DFT results

crystal & symmetry & case & method & remark & theoretical E_gap [eV] & lab value \\
\hline
K3V3O8 & P-3m1 & - & HSE06 & - & 2.73 & - \\
ordered Hg0.5Cd0.5Se0.5S0.5 & R3m & - & r2SCAN+rVV10 & - & 0.17 & - \\
CuIn5Te8 & P-42m & - & HSE06 & - & 1.09 & CuIn5Te8 (alloy, I-42m): band gap = 0.94 eV (UV-vis absorption) \\
elemental chromium & Im-3m & spin polarization neglected & r2SCAN & - & 0.00 & Cr (Im-3m): band gap = 0 eV (a metal, no gap) \\
bismuth oxysulphide & Pnnm & - & HSE06 & - & 1.54 & - \\
Tl3NbS4 & I-43m & - & DD-RSH-CAM with spin-orbit coupling & - & 3.01 & optical gap = 2.5 eV (optical transmittance edge) \\
Ho3Tl4 & R-3 & - & r2SCAN & 4f levels left out & 0.00 & - \\
BaYCd4 & P6/mmm & - & r2SCAN & - & 0.00 & - \\
HoNiCu4 & Cmmm & - & r2SCAN & 4f levels left out & 0.00 & - \\
SmAsTe & Pnma & - & HSE06 & 4f levels left out & 0.48 & - \\
UCo2Ga & P21/m & - & r2SCAN & - & 0.00 & - \\
Gd5Y3O12 & C2 & - & HSE06 & - & 5.32 & - \\